Computed values

ordered GaSe0.25S0.75 (P3m1), biaxial ε∥ = +0.75%, (0001) plane
functional: PBE+D3(BJ)
strain normal to the (0001) plane: -0.410 %

Cs2ZnS2 (Ibam), biaxial ε∥ = +1.5%, (001) plane
functional: PBE
calculated smallest direct gap: 2.656 eV

ZrS2, sheet, +0.75% uniaxial strain along a shortest lattice vector
functional: PBE0@PBE
calculated band gap: 2.88 eV

NiCu4 (C2/m), biaxial ε∥ = +1%, (100) plane
functional: LDA
volume: 10.8 Å³/atom

wurtzite CdSe
functional: PET-MAD-S 1.6 (machine-learned potential)
volume: 28.8 Å³/atom
measured: volume 28.05 Å³/atom (diffraction)

NaScMn4As4 (C2/m)
functional: PBEsol
lattice constant a: 11.35 Å
lattice constant b: 3.845 Å
lattice constant c: 7.552 Å
density: 6.276 g/cm³
mean distance to the nearest neighbour: 2.465 Å
β of the conventional cell: 109.4 °

Mg3Sn2O5 (Immm)
functional: MACE-MPA-0 (machine-learned potential)
remark: without LO-TO splitting
highest zone-center phonon: 520 cm-1

KLiH2O2 (Amm2)
functional: WC
remark: doubtful: it includes the strain energy of another functional's geometry
formation energy: -1.37 eV/atom